Ta2NbW5 [Cmmm]
functional: WC
density of states within about 0.4 eV of the Fermi energy: 0.538 states/eV per atom

trigonal Ga6N3PAs2 [P3m1]
functional: r²SCAN
density of states within about 0.4 eV of the Fermi energy: 0.072 states/eV per atom

orthorhombic Ti5Ir6Cu [Immm]
functional: r2SCAN+rVV10
density of states within about 0.4 eV of the Fermi energy: 0.638 states/eV per atom

IrSn [R-3m]
functional: HSEsol
density of states within about 0.4 eV of the Fermi energy: 0.391 states/eV per atom

TaTiIr10 [Pmmm], +2% biaxial strain in the (001) plane
functional: LDA
density of states within about 0.4 eV of the Fermi energy: 0.797 states/eV per atom

monoclinic ordered SnZnTe0.75Se1.25 [Cm]
functional: BEEF-vdW
density of states within about 0.4 eV of the Fermi energy: 0.114 states/eV per atom

trigonal Sb3Ga3N5As [P3m1], on the lattice of In3Ga3N5As
functional: PBEsol
density of states within about 0.4 eV of the Fermi energy: 0.328 states/eV per atom

Sn2Ge2Pb3 [R3m]
functional: mTASK
density of states within about 0.4 eV of the Fermi energy: 0.161 states/eV per atom

tetragonal BaMn2Ge2 [I4/mmm], spins alternating (100) planes
functional: PBEsol
density of states within about 0.4 eV of the Fermi energy: 0.666 states/eV per atom
largest atomic spin magnetic moment: 2.819 Bohr magnetons
ΔE vs. FM start: 23.80 meV per Mn atom
experimental value: BaMn2Ge2 (I4/mmm): ordered moment 3.6 μB (for Mn, roughly, at 2 K, by neutron diffraction)

rhombohedral Ca2FeRh3 [R-3m]
functional: PBEsol
remark: not the ground state
density of states within about 0.4 eV of the Fermi energy: 1.002 states/eV per atom
largest atomic spin magnetic moment: 2.688 Bohr magnetons

monoclinic ordered Zr0.5Ti0.5N [C2/m]
functional: BLYP
density of states within about 0.4 eV of the Fermi energy: 0.412 states/eV per atom

tetragonal Mg2GdLi [I4/mmm], on the lattice of Mg2GdAg
functional: PBEsol
density of states within about 0.4 eV of the Fermi energy: 0.930 states/eV per atom
largest atomic spin magnetic moment: 6.989 Bohr magnetons

L12 YPd3 [Pm-3m], on the lattice of NpPd3
functional: LDA
density of states within about 0.4 eV of the Fermi energy: 0.620 states/eV per atom

NbWSe5 [P21/m]
functional: rev-vdW-DF2
density of states within about 0.4 eV of the Fermi energy: 0.236 states/eV per atom

Ba3SrFe2S9 [P3m1]
functional: HSE06
remark: not the ground state
density of states within about 0.4 eV of the Fermi energy: 0.419 states/eV per atom
spin polarization around the Fermi energy: -14.60 %
largest atomic spin magnetic moment: 3.440 Bohr magnetons

rhombohedral MnFeCo4Ga2 [R3m], R3m order with 50% unlike pairs
functional: r2SCAN+rVV10
density of states within about 0.4 eV of the Fermi energy: 0.615 states/eV per atom
spin polarization around the Fermi energy: -12.41 %
largest atomic spin magnetic moment: 3.204 Bohr magnetons

monoclinic ordered SnTaSe3.5Te0.5 [Pm]
functional: r2SCAN+D3(BJ)
density of states within about 0.4 eV of the Fermi energy: 0.375 states/eV per atom

monoclinic ordered Ba0.5Sr1.5LaO3 [C2]
functional: r²SCAN
density of states within about 0.4 eV of the Fermi energy: 0.255 states/eV per atom

AlMn [P4/mmm], +2.4% biaxial strain in the (001) plane, other dimensions held
functional: r²SCAN
remark: not the ground state
density of states within about 0.4 eV of the Fermi energy: 1.130 states/eV per atom
largest atomic spin magnetic moment: 2.880 Bohr magnetons
experimental value: unstrained AlMn (τ, P4/mmm): ordered moment 1.94 μB (for Mn)

Y4Au4SiGe3 [Cm], -2.4% biaxial strain in the (010) plane
functional: HSE06
density of states within about 0.4 eV of the Fermi energy: 0.210 states/eV per atom
strain energy per atom: 13.05 meV/atom
mean in-plane stress σ∥ (positive = tensile): -4.418 GPa

tetragonal RuIrNi2Cu8 [I4/mmm]
functional: r²SCAN
density of states within about 0.4 eV of the Fermi energy: 0.801 states/eV per atom
GH: 65.68 GPa
aggregate Young's modulus Y (VRH): 177.5 GPa
elastic tensor component C11: 273.3 GPa
elastic tensor component C12: 166.4 GPa
elastic tensor component C13: 175.3 GPa

orthorhombic NbCo6Ti5 [Cmmm]
functional: vdW-DF
density of states within about 0.4 eV of the Fermi energy: 1.139 states/eV per atom
spin polarization around the Fermi energy: 18.22 %
largest atomic spin magnetic moment: 1.020 Bohr magnetons

tetragonal Mg4ZrTaFe2Rh8 [I4/mmm]
functional: r²SCAN
remark: doubtful: the average over energy may be far from the value at the Fermi level itself, and can even change the other way
density of states within about 0.4 eV of the Fermi energy: 0.272 states/eV per atom
spin polarization around the Fermi energy: -13.59 %

trigonal ordered WReS3.5Se0.5 [P3m1], at 2 GPa
functional: rev-vdW-DF2
density of states within about 0.4 eV of the Fermi energy: 0.460 states/eV per atom